DFT results

TiSnSe4 [Imma], (110) surface, 7.8 Å film by DFT-PBE → E_vac − E_CBM 5.42 eV
hexagonal NbWAlC [P63mc], Pb-on-Al substitution (PbAl), 1 in 8 by DFT-r2SCAN → DOS near EF (about ±0.4 eV) 0.471 states/eV per atom
trigonal Hf2ZrSe6 [P-3m1], P-on-Se substitution (PSe) (site 1 of 3), 1 in 24 by DFT-HSE06 (remark: doubtful) → M_tot per cell 0.499 μB, maximum site-projected spin moment 0.087 μB
Pd [Fm-3m], (110) surface, 6.8 Å film by DFT-PBE → DOS near EF (about ±0.2 eV) 2.226 states/eV per atom
Zr3Ni3Sb4 [I-43d], neutral Ni-on-Zr antisite, 40-atom cell, from the pure elements by MACE-MPA-0 (machine-learned potential) → formation energy 2.59 eV
tetragonal zirconium titanate [I-4m2], (100) slab, 3.9 Å film by DFT-HSE06 → theoretical band gap 5.18 eV [experiment: bulk ZrTiO4 (alloy, Pbcn): band gap = 3.65 eV (diffuse reflectance at room temperature)]
Mg2AuCd [Fm-3m] by MACE-MPA-0 (machine-learned potential) → GH 16.76 GPa, E_VRH 45.86 GPa, elastic constant C11 62.77 GPa, elastic constant C12 55.43 GPa, elastic constant C44 39.99 GPa, VRH Poisson's ratio 0.368
rhombohedral CoCu3 [R-3m] by MACE-MPA-0 (machine-learned potential) → GH 55.03 GPa, E_VRH 145.9 GPa, elastic constant C11 246.9 GPa, elastic constant C12 108.3 GPa, elastic constant C13 74.36 GPa, elastic constant C33 247.0 GPa
CdNiSe2 [R3m] by DFT-PBE (remark: without LO-TO splitting) → highest optical phonon frequency at Γ 214 cm^-1
HfTi4N5 [R-3m] by DFT-PBEsol → E_form -1.89 eV/atom
orthorhombic LiLaCdP2 [Pmmm], Ga-on-Cd substitution (GaCd), 25% Ga by DFT-r2SCAN → lattice parameter along the a axis 4.034 Å, b-axis length 4.107 Å, unit cell dimension c 5.958 Å, mean dopant–neighbour distance over the 8 closest atoms 2.746 Å, volumetric strain based on volume per atom -1.131 %
tetragonal Ru2PtNi2Al5 [P4/mmm], (110) slab, 4.3 Å film by PET-OMat-S (machine-learned potential) → surface energy σ 1.71 J m⁻²
orthorhombic Hf2TiC3 [Immm], (001) slab, 4.8 Å film by DFT-PBEsol → workfunction 3.59 eV
fcc iridium, (001) slab, 11.5 Å film by DFT-PBE → DOS near EF (about ±0.2 eV) 0.927 states/eV per atom
cubic sodium bismuthide [Fm-3m] by DFT-HSE06 (remark: doubtful: the gap is so narrow that the bands may be crossed or inverted) → theoretical band gap 0.13 eV [experiment: Na3Bi (P63/mmc): band gap = 0.3 eV (film, 2 layers, 5 K, scanning tunnelling spectroscopy)]
rock-salt AgCl [Fm-3m], (001) surface, 14.0 Å film by DFT-PBE → ionization potential (IP) 5.51 eV [experiment: AgCl (Fm-3m): ionisation energy = 6 eV (photoemission threshold)]
HfSeTe, As-on-Te substitution (AsTe) in a sheet, 14.3% As by WC → workfunction 5.17 eV
rhombohedral CdHgTe2 [R3m], (11-20) slab, 9.2 Å film by PBE+D3(BJ) → surface energy σ 0.38 J m⁻²
monoclinic Ga5As3Sb2 [Cm], (010) slab, 4.2 Å film by PBE+D3(BJ) → E_vac − E_CBM 3.61 eV
monoclinic MgVSbO6 [Cm] by MS2 (remark: doubtful: it includes the strain energy of another functional's geometry) → mixing energy relative to MgV2O6 and MgSb2O6 in the C2/m structure 16.17 meV per atom
hexagonal TaSiC2 [P63mc], (10-10) slab, 11.1 Å film by DFT-PBE → workfunction 4.02 eV
monoclinic GeSi2N4 [Pm] by HSE06@PBE → theoretical band gap 5.20 eV
MnP-type ruthenium monophosphide, (100) slab, 11.0 Å film by DFT-r2SCAN → workfunction 4.99 eV
vacancy-ordered double perovskite Rb2TiCl6 [Fm-3m], (111) surface, 11.4 Å film by DFT (LDA) → E_vac − E_CBM 4.74 eV